[HSEsol] RbTlHg2Cl6 (P4/mmm): mean atomic volume = 27.0 Å3/atom
[DFT-r2SCAN] WPd2 (Immm): mean atomic volume = 14.8 Å3/atom
[DFT-r2SCAN] KZr2Ni2BiSb2 (P3m1): mean atomic volume = 24.7 Å3/atom
[DFT-r2SCAN] CaScHf2Ni2CuSn2Sb2 (R3m, rhombohedral): mean atomic volume = 21.3 Å3/atom
[DFT-r2SCAN] Cd3InSe4 (I-42m, tetragonal): mean atomic volume = 30.1 Å3/atom
[DFT-r2SCAN] YGeAsO6 (P-31c, trigonal): mean atomic volume = 11.3 Å3/atom
[DFT-r2SCAN] Fe3Te (P4/nmm, tetragonal): mean atomic volume = 18.5 Å3/atom
[r2SCAN+rVV10] Tl4BaS7 (Pmn2_1, orthorhombic): mean atomic volume = 26.9 Å3/atom
[r2SCAN+rVV10] chalcopyrite ZnSiAs2 (I-42d): mean atomic volume = 21.2 Å3/atom
[rev-vdW-DF2] NaPbP (P6_3mc, hexagonal): mean atomic volume = 27.1 Å3/atom
[DFT-HSE06] Ca2SnO4 (Pbam): mean atomic volume = 13.0 Å3/atom; vs experimental value: volume = 13.02 Å³/atom (diffraction)
[r2SCAN+U] CaAgNiReO6 (P2_1, monoclinic): mean atomic volume = 11.4 Å3/atom
[DFT-r2SCAN] Cs2WO2Cl4 (Imm2, orthorhombic): mean atomic volume = 28.9 Å3/atom
[DFT-r2SCAN] VN (P6_3mc, hexagonal): mean atomic volume = 10.6 Å3/atom; vs experimental value: VN (Fm-3m): volume = 8.82 Å³/atom (293 K, diffraction)
[DFT-r2SCAN] SrHgB2O5 (P-1): mean atomic volume = 13.7 Å3/atom
[r2SCAN+rVV10] Ca2AlGeO6 (Fm-3m, cubic): mean atomic volume = 10.3 Å3/atom